Calculated properties

Calculations on the (110) face of tetragonal Cs2NiO2 (#139) (thickness t = 9.2 Å) with PBEsol yield an ionization potential (IP) of 3.71 eV.
Calculations on monoclinic CHf3N5Zr3 (#10) with PBEsol yield a DOS within ~0.4 eV of E_F of 0.288 states/eV per atom.
With PBEsol, we obtain for the (010) face of orthorhombic zinc germanium nitride (#33) (thickness t = 9.7 Å) an ionization potential (IP) of 6.04 eV.
Calculations on orthorhombic ordered Mg0.5Cd0.5S0.5Te0.125Se0.375 (#44) with PET-OMAD-S (machine-learned potential) yield an enthalpy of formation of -0.90 eV atom⁻¹.
Calculations on a nitrogen-for-oxygen substitution (N_O) (site 5 of 6) in trigonal CdMgO3Zn (#156) (sublattice concentration 1/18) with r2SCAN+D3(BJ) yield a net spin magnetic moment per cell of 1 μ_B and a largest single-site spin moment (m_max) of 0.563 μ_B.
With PBE, we obtain for a neutral indium-on-gallium antisite defect (In_Ga) (site 2 of 2) in monoclinic Al3Ga2InN6 (#8) (36-atom supercell) an average outward relaxation of the first-neighbor shell around the defect of 0.151 Å and a maximum atomic displacement in the host lattice of 0.162 Å.
With PET-OMat-S+D3(BJ) (machine-learned potential), we obtain for an aluminum-for-magnesium substitution (Al_Mg) (next to 1 Se and 3 Te) in orthorhombic Mg3SeTe2 (#44) (sublattice concentration 1/15) a substitution energy E_sub of 1.64 eV.
Calculations on tetragonal perovskite strontium hafnate with HSE06@PBE yield a calculated E_g (direct) of 6.005 eV. Experiment gives SrHfO3 (Pnma) a band gap of 6.1 eV (film, spectroscopic ellipsometry).
Calculations on Al2NP (P3m1) with RPBE+D3 (remark: doubtful: it includes the strain energy of another functional's geometry) yield an enthalpy of formation of -0.68 eV atom⁻¹.
With PET-OMAD-S+D3(BJ) (machine-learned potential), we obtain for the (010) face of orthorhombic HfSiO4 (hafnium silicate) (#65) (thickness t = 9.7 Å) a specific surface energy of 1.96 J/m².
Calculations on monoclinic S6TaY (#6) with r2SCAN+D3(BJ) yield a ⟨d_NN⟩ for S of 2.226 Å.
With PBE, we obtain for a neutral sulfur-on-selenium antisite defect (S_Se) in monoclinic HfSSe (#10) (24-atom host supercell, chemical potentials taken from the elemental phases) (remark: doubtful: it includes the strain energy of another functional's geometry) an E_form of -0.48 eV.
Calculations on monoclinic GeHfO8TiZr (#6) with r2SCAN (remark: doubtful: it includes the strain energy of another functional's geometry) yield a mixing energy relative to Hf2ZrTiO8 and Ge2ZrTiO8 in the P2/m structure of 11.07 meV/atom.
Calculations on the (11-20) face of trigonal C2PdRb2 (#164) (thickness t = 10.7 Å) with revPBE yield an electron affinity (EA) of 1.20 eV.
Calculations on CoNi2Al3 (Cmmm) with PBE yield a DOS within ~0.2 eV of E_F of 0.582 states/eV per atom, a degree of spin polarisation around E_F of -3.23 % and a largest single-site spin moment (m_max) of 0.256 μ_B.
Calculations on rhombohedral As4FeNi (#166) with PBEsol yield an enthalpy of formation of -0.12 eV atom⁻¹.
Calculations on NiAg2Cu2Al5 (Cm) with MACE-MPA-0 (machine-learned potential) yield a VRH shear modulus G of 45.24 GPa and a modulus of elasticity (Hill average) of 118.4 GPa.
Calculations on a sheet of W2MoS3Se3 (Cm) (2 layers) with PBE+D3(BJ) (remark: doubtful) yield a CBM effective mass of 0.82 m_0.
With rev-vdW-DF2, we obtain for orthorhombic CeTe3 (cerium tritelluride) (#63) an enthalpy of formation of -0.98 eV atom⁻¹.
Calculations on the (001) face of alpha-cristobalite silica (#92) (thickness t = 5.3 Å) with PBEsol (remark: doubtful: it includes the strain energy of another functional's geometry) yield a specific surface energy of 2.06 J/m². In experiments on SiO2 (phase not stated), the mean surface energy is 0.287 J/m² (surface free energy in vacuo).
Calculations on a lithium-for-zinc substitution (Li_Zn) in orthorhombic CGeSeZn (#24) (12.5% Li substitution) with PBEsol yield a unit-cell parameter a of 4.917 Å, a b of 5.138 Å, a unit cell dimension c of 10.55 Å, an average bond length at the dopant site (2 nearest neighbors) of 2.170 Å and a ΔV_atom/V_atom of 0.138 %.
With r2SCAN, we obtain for ScInAl2O6 (R3) (remark: doubtful: it includes the strain energy of another functional's geometry) an enthalpy of formation of -3.00 eV atom⁻¹.
Calculations on BrCl2CsPb perovskite (#123) with PBEsol yield a CBM effective mass of 0.20 m_0.
Calculations on the (110) face of tetragonal GeSiW (#107) (thickness t = 9.2 Å) with PBE yield a DOS within ~0.2 eV of E_F of 0.569 states/eV per atom.